the zirconium oxide Zr$_{3}$O (space group P6$_{3}$22, no. 182) was studied in DFT (r2SCAN), where its magnetic moment per atom equals 0.0 μ_B/atom. Within Meep, on r2SCAN with the gap of HSE06, Ga$_{3}$N$_{3}$OZn (space group P1, no. 1) is found to have a wire-grid PER at 365 nm of 2.5 dB and an optical transmission through the wire-grid polarizer (WGP) at 365 nm of 90 %. the neodymium yttrium chloride NdYCl$_{3}$ (space group C2/m, no. 12) was studied in DD-r2SCANH (remark: 4f levels left out), where its computed band-gap energy equals 1.4 eV. LiInS2 (space group Pna21) was studied in hybrid DFT (HSE06), where its computed E$_{g}$ (direct) equals 3.32 eV. Experiment gives it a band gap of 3.72 eV (orthorhombic wurtzite-type (beta-NaFeO2 type), single crystal, 80 K, optical absorption edge). Within DFT (r2SCAN), the terbium cobalt silicide TbCoSi$_{3}$ (space group I4mm, no. 107) is found to have a bulk modulus B of 133 GPa. Within DFT (r2SCAN), Ga4V2O9 (space group C2/m) (temperature: 300) is found to have a τ$_{4ph}$⁻¹/τ$_{tot}$⁻¹ for heat-carrying modes (r2SCAN-BTE, T = 300 K) of 4.9 % and a r2SCAN BTE mean free path Λ$_{50}$ at 50% thermal conductivity accumulation at 300 K of 92.0 nm. hexagonal Laves phase Al$_{2}$Zr was studied in DFT (r2SCAN), where its width of the energy window where the principal components of Re ε differ in sign equals 0.00 eV, its CIELAB chroma equals 0.0, its L* equals 78.4, its CIELAB a* equals 0.00, its color coordinate b* equals 0.0 and its lowest principal plasma energy equals 2.12 eV. Cu2MgGeTe4 (space group I-42m) (ion: Cu, by: vacancy, directions: 1) was studied in a search for hops corrected in HSE06 (with a learned potential, which alone relaxed some or all structures), where its HSE06 migration energy for vacancy-mediated Cu diffusion along the most favorable pathway equals 0.92 eV. the zirconium titanium indium nitride ZrTiInN (space group P$\bar{3}$m1, no. 164) was studied in hybrid DFT (HSE06), where its magnetic moment per atom equals 0.0 μ_B/atom. Within r2SCAN+rVV10, AgIn$_{3}$P$_{2}$Te$_{2}$ (space group P$\bar{4}$m2, no. 115) is found to have a computed E$_{g}$ (direct) of 0.33 eV. CSbSc$_{2}$ (20$\bar{2}$3) (space group P6$_{3}$/mmc, no. 194) was studied in DFT (r2SCAN), where its surface formation energy equals 1.2 J/m². Within DFT (r2SCAN), the titanium tungsten nitride TiWN$_{2}$ (space group P4/mmm, no. 123) is found to have a charge-current spin polarization P$_{j}$ (majority spin positive) of 0.00 %, a lowest plasma frequency ω$_{p}$ along any direction of 8.30 eV, an ω$_{p}$ (maximum over directions) of 8.86 eV, a ρλ of 5.0 10⁻¹⁶ Ω m², a ρλ figure of merit along the optimum axis of 4.8 10⁻¹⁶ Ω m² and a product of bulk resistivity and mean free path along the least favourable axis of 5.4 10⁻¹⁶ Ω m².